According to DFT-PBEsol, rhombohedral Al2B3N5 (No. 160) (uniaxially strained by +3% along [0001]) has a volume of 7.8 Å³ per atom. At the DFT-r2SCAN level, tetragonal ZrTiO4 (No. 123) shows a theoretical smallest direct gap of 1.838 eV. Experiment gives ZrTiO4 (alloy, Pbcn) a band gap of 3.65 eV (diffuse reflectance at room temperature). According to DFT-r2SCAN, monoclinic Cu6Al5 (No. 15) (+3% isotropic strain within the (001) plane) has a density of states within about 0.4 eV of the Fermi level of 0.318 states/eV per atom. At the DFT (LDA) level, Zr7NiSi8 (Pm) (on the lattice of Ti7NiSi8) shows a density of states within about 0.4 eV of the Fermi level of 0.454 states/eV per atom. At the SevenNet-0 (machine-learned potential) level, cubic perovskite PbMoO3 (Pm-3m) shows a volume of 13.8 Å³ per atom. According to DFT-PBEsol, tetragonal AgLaNb2O7 (No. 119) has a lattice constant a of 3.878 Å, a lattice constant c of 21.11 Å, a density of 5.695 g/cm³, a mean distance to the nearest neighbour of 2.027 Å, a shortest distance from O to its first shell of neighbours of 1.792 Å and a longest distance from O to its first shell of neighbours of 2.234 Å. According to GW (G0W0 from PBE), monoclinic InAl3As4 (No. 8) has a theoretical band gap of 1.90 eV. According to r2SCAN+rVV10, orthorhombic Sn5Ge3O8 (No. 44) (+0.75% isotropic strain within the (001) plane) has a longest distance from Ge to its first shell of neighbours of 2.068 Å and a strain normal to the (001) plane of -0.516 %. According to DFT-PBEsol, HfPt (Pm-3m) (on the lattice of HfRu) has an elastic constant C44 of 73.39 GPa and a Poisson's ratio (Hill average) of 0.436. According to rev-vdW-DF2, orthorhombic InB7N8 (No. 35) (P = 8 GPa) (remark: doubtful) has a hole mass (harmonic mean over directions) of 0.714 m_e. At the DFT-PBEsol level, orthorhombic Fe7Pt8Ni (No. 65) (-1% isotropic strain within the (001) plane) shows a lattice constant a of 10.64 Å, a lattice constant b of 14.65 Å, a lattice constant c of 2.701 Å, a density of 15.87 g/cm³, a mean distance to the nearest neighbour of 2.631 Å and a shortest distance from Pt to its first shell of neighbours of 2.627 Å. At the DFT-PBE level, tetragonal LaNdCuO4 (No. 107) (uniaxially strained by -1.6% along [110]) shows a volume of 13.8 Å³ per atom. According to DFT (LDA), trigonal LiInSe2 (No. 156) has a shear modulus (Hill average) of 12.90 GPa, a Young's modulus (Hill average) of 34.59 GPa, an elastic constant C11 of 63.56 GPa, an elastic constant C12 of 34.12 GPa, an elastic constant C13 of 20.33 GPa and an elastic constant C33 of 53.91 GPa. At the revPBE level, a sheet of ZrSnSe4 shows a formation energy of -0.78 eV per atom. At the PET-OMAD-S+D3(BJ) (machine-learned potential) level, 2H-CuInO2 (ε_biax = +3.6% in the (0001) plane, all other strains zero) shows an energy relative to the unstrained cell of 26.60 meV/atom and a mean in-plane stress, positive in tension of 8.125 GPa. At the revPBE level, TiNbO4 (Cmmm) (remark: doubtful: it includes the strain energy of another functional's geometry) shows a formation energy of -2.60 eV per atom.